crystal; space group; system; theory; remark; result; measured
monoclinic Pb5S4Se; C2/m; +3% biaxial strain in the (001) plane; GGA-PBE; -; volume 29 Å³/atom; -
murashkoite (iron(III) phosphide); -; -; LAK; -; net moment 0.0 μB/atom; -
CsCl-type ruthenium monosilicide; -; -; revPBE; -; density of states within about 0.2 eV of the Fermi level 0.131 states/eV per atom; -
tetragonal CuScSe4Zn2; I-42m; -; GGA-PBE; -; lowest optical phonon at the zone centre (negative if imaginary) 59.33 cm⁻¹; -
molybdenum(IV) telluride (MoTe2); -; free-standing 2D crystal, -2% uniaxial strain in its plane, at right angles to a shortest lattice vector; PET-MAD-S 1.6 (machine-learned potential); -; "energy relative to the unstrained cell 3.507 meV/atom; uniaxial stress, positive in tension -1.436 N/m"; -
monoclinic AlIn2N4Sc; Pm; -; GGA-PBE; -; hole mass (harmonic mean over directions) 0.465 m_e; -
tetragonal O6Sr2TiV; P4/mmm; +0.75% shear strain between [100] and [001]; r²SCAN; -; "density of states within about 0.2 eV of the Fermi level 0.182 states/eV per atom; spin polarisation near the Fermi level 99.46 %; largest spin moment on one atom 0.982 μB; energy relative to the unstrained cell 0.249 meV/atom; shear stress 0.915 GPa"; -
Mo3S5Te; -; free-standing 2D crystal; GGA-PBEsol; -; mean electron mass 0.72 m_e; -
rhombohedral BGaSb2; R3m; -; GGA-PBE; -; "density 5.619 g/cm³; mean distance to the nearest neighbour 2.403 Å; lattice constant a 4.050 Å; lattice constant c 20.22 Å; mean distance from the Sb site to its first shell of neighbours 2.457 Å"; -
GaAlAs2; Pmn21; -; GGA-PBE; -; volume 24 Å³/atom; -
cubic CeNi4Zr; F-43m; -3% biaxial strain in the (001) plane; GGA-PBEsol; -; "density of states within about 0.2 eV of the Fermi level 1.443 states/eV per atom; energy relative to the unstrained cell 18.17 meV/atom; mean in-plane stress, positive in tension -7.152 GPa"; -
hexagonal trilithium antimonide; P63/mmc; -; LDA; -; hole mass (harmonic mean over directions) 0.458 m_e; -
orthorhombic GeO8Si2Sn; Cmm2; -; GGA-PBE; doubtful: it includes the strain energy of another functional's geometry; energy of formation -2.0 eV/atom; -
simple cubic elemental tin; -; -; PET-OMAD-S (machine-learned potential); -; bulk modulus 50 GPa; Sn (β-Sn (white), I41/amd): bulk modulus 56.6 GPa (295 K)
rhombohedral cobalt monoaluminide (CoAl); R-3m; spins alternating (0001) planes; LDA; doubtful: it includes the strain energy of another functional's geometry; energy relative to the ferromagnetic start -1.67 meV per Co atom; -
rhombohedral BiBrGa2; R3m; -; rev-vdW-DF2; -; energy of formation -0.2 eV/atom; -
orthorhombic Ba2O6ScTa; Pmm2; -3% biaxial strain in the (010) plane; MACE-MPA-0 (machine-learned potential); -; volume 14 Å³/atom; -
rhombohedral C2TaTi; R3m; -; rev-vdW-DF2; -; "density of states within about 0.2 eV of the Fermi level 0.352 states/eV per atom; mean Fermi velocity 4.959 10⁵ m/s"; -
Ag2TaNbO6; R3; -; SevenNet-0 (machine-learned potential); -; "shear modulus (Hill average) 19.16 GPa; Young's modulus (Hill average) 54.66 GPa; elastic constant C11 176.3 GPa; elastic constant C12 112.6 GPa; elastic constant C13 90.99 GPa; elastic constant C33 174.7 GPa"; -
body-centered cubic nickel; -; -; PW91; doubtful: it includes the strain energy of another functional's geometry; energy relative to the fcc structure 98.77 meV/atom; -
B2 CuTi; Pm-3m; -; r²SCAN; -; net moment 0.5 μB/atom; -
trigonal Al2BP4Sc; P3m1; -; GGA-PBE; -; calculated smallest direct gap 0.819 eV; -
hexagonal silicon(IV) oxide (SiO2); P6522; -; revPBE; doubtful: it includes the strain energy of another functional's geometry; energy of formation -2.7 eV/atom; SiO2 (α-quartz): formation enthalpy -910.7 kJ/mol (298 K, assessed for consistency with phase equilibria)
GeTiO3; Pm-3m; -; GGA-PBEsol; -; energy of formation -2.1 eV/atom; -
orthorhombic HgSe4TeZn4; Imm2; -2.4% biaxial strain in the (001) plane; GGA-PBE; -; "lattice constant a 4.088 Å; lattice constant b 4.089 Å; lattice constant c 30.57 Å; density 5.885 g/cm³; mean distance to the nearest neighbour 2.520 Å; shortest distance from Te to its first shell of neighbours 2.624 Å"; -
trigonal LaO6Sc2Y; P-3m1; -; MACE-MPA-0 (machine-learned potential); -; volume 15 Å³/atom; -
Mn3Co; Cmmm; -; LDA; doubtful; net moment 0.7 μB/atom; -
monoclinic Co8IrTa2Ti; Cm; +1% biaxial strain in the (001) plane; GGA-PBE; -; "density of states within about 0.4 eV of the Fermi level 1.163 states/eV per atom; energy relative to the unstrained cell 3.810 meV/atom; mean in-plane stress, positive in tension 5.058 GPa"; -
monoclinic Al3BiO6; Cm; -; GGA-PBE; -; hole mass (harmonic mean over directions) 2.262 m_e; -
MoP; P-6m2; -2% biaxial strain in the (10-10) plane; GGA-PBE; without LO-TO splitting; top optical phonon 418 cm-1; unstrained MoP (P-6m2): highest zone-centre phonon 409 cm⁻¹ (single crystal, Raman at room temperature)
GdYAl4; F-43m; -; PET-OMat-S (machine-learned potential); -; volume 21 Å³/atom; -
tetragonal MoO12W3; P4mm; -; GGA-PBEsol; -; "lattice constant a 7.494 Å; lattice constant c 3.961 Å; density 6.267 g/cm³; mean distance to the nearest neighbour 1.814 Å; longest distance from Mo to its first shell of neighbours 1.891 Å"; -